First-principles data

crystal  space group  case  experimental value  theory  remark  theoretical E_g [eV]
Mg8SiGe3  Pm-3m, no. 221  -  -  WC  doubtful: the gap is so narrow that the bands may be crossed or inverted  0.0
D019 Ni3In  -  (0001) face, 10.4-Å-thick slab  bulk Ni3In (P63/mmc): band gap = 0 eV (a metal, no gap)  DFT-HSE06  -  0.0
PtSbAs  P213, no. 198  (001) face, 6.2-Å-thick slab  -  rMS-RPBEl  -  0.3
BaGaAlTe4  P4/nbm, no. 125  -  -  HSE12  -  2.0